GaAlPAs (space group R3m) was studied in SCAN0, where its calculated smallest direct gap equals 3.155 eV.
Within rMS-RPBEl, MgCN2 (space group Pnma) (at 1.5 GPa) is found to have a calculated smallest direct gap of 4.770 eV.
BaSrAl2Ga2O8 (space group P-3) was studied in WC, where its calculated smallest direct gap equals 3.478 eV.
KLiCdO2 (space group P3m1) was studied in HSEsol, where its calculated smallest direct gap equals 2.603 eV.
Within DFT-HSE06, lanthanum aluminum oxide (space group Imma) (constrained to the YAlO3 lattice) is found to have a calculated smallest direct gap of 5.232 eV. As measured, unstrained LaAlO3 (perovskite, R-3c) has a band gap of 5.6 eV.
Within GW (G0W0@HSE06), GaAgSTe (space group I2_12_12_1) is found to have a calculated smallest direct gap of 1.795 eV.
Within DFT-PBEsol, Al3InCd2O8 (space group R-3m) is found to have a calculated smallest direct gap of 2.082 eV.
Within HSEsol, ZrGe2N4 (space group R3m) is found to have a calculated smallest direct gap of 2.024 eV.
Within DD-RSH-CAM, CsHF (space group C2/m) (at 1.5 GPa) is found to have a calculated smallest direct gap of 10.75 eV.
Hg2Cd2MgTe5 (space group R3m) was studied in B3LYP (remark: doubtful: the k-mesh, or the interpolation on it, may be too coarse), where its calculated smallest direct gap equals 1.082 eV.
ZrSnO4 (space group Cmmm) (at 8 GPa) was studied in QSGW, where its calculated smallest direct gap equals 5.440 eV.
RbC2N2Br (space group C2/m) (-1.5% (001) biaxial strain) was studied in DFT-PBEsol, where its calculated smallest direct gap equals 5.375 eV.
Within HSE06+D3(BJ), InSbS3 (space group C2/m) is found to have a calculated smallest direct gap of 1.909 eV and a hole mass (harmonic mean over directions) of 0.681 m_e.
Cd2Hg2STe3 (space group Pmm2) was studied in r2SCANh, where its calculated smallest direct gap equals 0.641 eV.
Cd4MgSe2Te3 (space group Imm2) was studied in DFT-PBEsol, where its calculated smallest direct gap equals 0.772 eV.
MgSiPSb (space group I2_12_12_1) was studied in DD-r2SCANH, where its calculated smallest direct gap equals 1.512 eV.
Within DD-r2SCANH, AuRb3I2 (space group Immm) is found to have a calculated smallest direct gap of 5.268 eV.
Within DFT-HSE06, CdCs2O2 (space group I4/mmm) (constrained to the Rb2CdO2 lattice) is found to have a calculated smallest direct gap of 3.208 eV.
GaIn3Se2S2 (space group R3m) (+1% (0001) biaxial strain) was studied in r2SCAN+D3(BJ)-ATM, where its calculated smallest direct gap equals 0.920 eV.
ordered Mg0.75Cd0.25Te (space group P-43m) was studied in GLLB-SC, where its calculated smallest direct gap equals 3.205 eV. As measured, Mg0.75Cd0.25Te (alloy, F-43m) has a band gap of 2.8 eV (film).
Within DFT-HSE06, Cd3HgS2Te2 (space group P3m1) is found to have a calculated smallest direct gap of 0.532 eV.
Within DFT (LDA), Sn3CaBaO8 (space group Cm) is found to have a calculated smallest direct gap of 2.585 eV.
Within DFT-HSE06, Cd6SeTe5 (space group P-4m2) is found to have a calculated smallest direct gap of 1.529 eV and a hole mass (harmonic mean over directions) of 0.230 m_e.
RbNaBr2 (space group R-3m) was studied in evGW0@r2SCAN, where its calculated smallest direct gap equals 7.220 eV.